DFT results

Task: estimate the MACE-MPA-0 (machine-learned potential) result for Ti₃Hf₂O₁₀ (C2/m, no. 12) (remark: without LO-TO splitting).
Answer: highest optical phonon frequency at Γ 662 cm⁻¹

Q: What does MS2 give for Bi2O2Se (I4/mmm) (remark: without LO-TO splitting)?
A: The highest optical phonon frequency at Γ is 437 cm⁻¹.

Q: What does PET-MAD-S 1.6 (machine-learned potential) give for 4H-SiC (at 2.5 GPa) (remark: without LO-TO splitting)?
A: The highest optical phonon frequency at Γ is 917 cm⁻¹.
As measured, SiC (3-layer polytype, F-43m) at ambient pressure has a highest zone-centre phonon of 795 cm⁻¹ (Raman).

Task: estimate the PBE result for BiPdLaSb (P4/nmm, no. 129) (at the lattice parameters of LaAgBiSb) (remark: without LO-TO splitting).
Answer: highest optical phonon frequency at Γ 155 cm⁻¹

Q: What does rigid-ion Morse (force field) give for hexagonal GeO₂ (remark: without LO-TO splitting)?
A: The highest optical phonon frequency at Γ is 1041 cm⁻¹.
Experiment gives it a highest zone-centre phonon of 960 cm⁻¹ (Raman).

Q: What does PBE give for CuAu-ordered GaInSb₂ (remark: without LO-TO splitting)?
A: The highest optical phonon frequency at Γ is 190 cm⁻¹.

Task: estimate the PET-OMAD-S+D3(BJ) (machine-learned potential) result for GaBe₂N₂Cl (P6̄m2, no. 187) (remark: without LO-TO splitting).
Answer: highest optical phonon frequency at Γ 737 cm⁻¹

Task: estimate the PET-OMat-S (machine-learned potential) result for AuAgCu2In2 (P-6m2) (remark: without LO-TO splitting).
Answer: highest optical phonon frequency at Γ 172 cm⁻¹

Task: estimate the PBE+D3 result for Mg₃P₂ (P3̄m1, no. 164) (remark: without LO-TO splitting).
Answer: highest optical phonon frequency at Γ 346 cm⁻¹

Task: estimate the LDA result for Pb₂SeTe (P4mm, no. 99) (remark: without LO-TO splitting).
Answer: highest optical phonon frequency at Γ 100 cm⁻¹

Task: estimate the PBE+D3(BJ) result for InAl₃P₄ (P4̄3m, no. 215) ([001] axis strained uniaxially by -1%) (remark: without LO-TO splitting).
Answer: highest optical phonon frequency at Γ 439 cm⁻¹

Task: estimate the PBEsol result for ZnCd₂Te₃ (I4̄m2, no. 119) ([001] axis strained uniaxially by -2%) (remark: without LO-TO splitting).
Answer: highest optical phonon frequency at Γ 174 cm⁻¹

Task: estimate the PBE+D3(BJ) result for GaInSe₂ (P3̄m1, no. 164) (under biaxial strain of -2.4% in the (0001) plane) (remark: without LO-TO splitting).
Answer: highest optical phonon frequency at Γ 274 cm⁻¹

Task: estimate the SevenNet-l3i5 (machine-learned potential) result for Pb₂GeS₃ (P3̄m1, no. 164) (remark: without LO-TO splitting).
Answer: highest optical phonon frequency at Γ 245 cm⁻¹

Q: What does PET-MAD-S 1.6 (machine-learned potential) give for WSnO₅ (I4mm, no. 107) (remark: without LO-TO splitting)?
A: The highest optical phonon frequency at Γ is 1033 cm⁻¹.

Task: estimate the SevenNet-0 (machine-learned potential) result for Cs₂FCl (P4/mbm, no. 127) (remark: without LO-TO splitting).
Answer: highest optical phonon frequency at Γ 199 cm⁻¹

Q: What does PBE give for NbSiO4 (Cmmm) (remark: without LO-TO splitting)?
A: The highest optical phonon frequency at Γ is 843 cm⁻¹.

Task: estimate the PET-MAD-S 1.6 (machine-learned potential) result for WC-type NbN (under biaxial strain of +1% in the (0001) plane) (remark: without LO-TO splitting).
Answer: highest optical phonon frequency at Γ 505 cm⁻¹

Task: estimate the PBE+D3(BJ) result for PtHfS₂Se₂ (Pm, no. 6) (remark: without LO-TO splitting).
Answer: highest optical phonon frequency at Γ 327 cm⁻¹

Q: What does SevenNet-l3i5 (machine-learned potential) give for Pb3MgNb2O9 (P-3m1) (remark: without LO-TO splitting)?
A: The highest optical phonon frequency at Γ is 798 cm⁻¹.

Task: estimate the SevenNet-0 (machine-learned potential) result for Ru₂YSi₂ (I4/mmm, no. 139) (remark: without LO-TO splitting).
Answer: highest optical phonon frequency at Γ 366 cm⁻¹

Task: estimate the r²SCAN result for TaNiAl2 (Fm-3m) (remark: without LO-TO splitting).
Answer: highest optical phonon frequency at Γ 308 cm⁻¹

Q: What does MACE-MPA-0 (machine-learned potential) give for AlGa₂InSb₄ (R3m, no. 160) (remark: without LO-TO splitting)?
A: The highest optical phonon frequency at Γ is 280 cm⁻¹.

Q: What does SevenNet-l3i5 (machine-learned potential) give for In₂PSb (P4̄m2, no. 115) (remark: without LO-TO splitting)?
A: The highest optical phonon frequency at Γ is 303 cm⁻¹.

Task: estimate the SevenNet-0 (machine-learned potential) result for orthorhombic InS (Pnnm, no. 58) (remark: doubtful: it relaxed to a cell whose proportions differ from the given one's by over 8%; without LO-TO splitting).
Answer: highest optical phonon frequency at Γ 279 cm⁻¹
As measured, it has a highest zone-centre phonon of 317.6 cm⁻¹ (single crystal, 300 K, Raman scattering).

Task: estimate the PBE result for wurtzite ZnS (P6₃mc, no. 186) (remark: without LO-TO splitting).
Answer: highest optical phonon frequency at Γ 321 cm⁻¹
In experiments on ZnS (F-43m), the highest zone-centre phonon is 277 cm⁻¹ (Raman scattering at room temperature).

Task: estimate the PBEsol result for SnZrSr₂O₆ (I4/m, no. 87) ([001] axis strained uniaxially by +1.6%) (remark: without LO-TO splitting).
Answer: highest optical phonon frequency at Γ 765 cm⁻¹

Task: estimate the PBEsol result for hexagonal-diamond Ge (P6₃/mmc, no. 194) (+1% axial strain along [112̄0] at fixed cross-section) (remark: without LO-TO splitting).
Answer: highest optical phonon frequency at Γ 285 cm⁻¹
As measured, unstrained Ge (4-layer polytype, P63/mmc) has a highest zone-centre phonon of 299 cm⁻¹ (powder, Raman).

Q: What does PET-MAD-S 1.6 (machine-learned potential) give for CdSn3S4 (R-3m) (remark: without LO-TO splitting)?
A: The highest optical phonon frequency at Γ is 240 cm⁻¹.

Task: estimate the PET-OMat-S (machine-learned potential) result for MgIr₃N (Pm3̄m, no. 221) (remark: without LO-TO splitting).
Answer: highest optical phonon frequency at Γ 262 cm⁻¹

Q: What does r²SCAN give for ZnCdTe₂ (R3m, no. 160) (remark: without LO-TO splitting)?
A: The highest optical phonon frequency at Γ is 171 cm⁻¹.

Task: estimate the GFN1-xTB (tight binding) result for MoNbS₃Se (P3m1, no. 156) (remark: doubtful: it relaxed to a cell whose proportions differ from the given one's by over 8%; without LO-TO splitting).
Answer: highest optical phonon frequency at Γ 365 cm⁻¹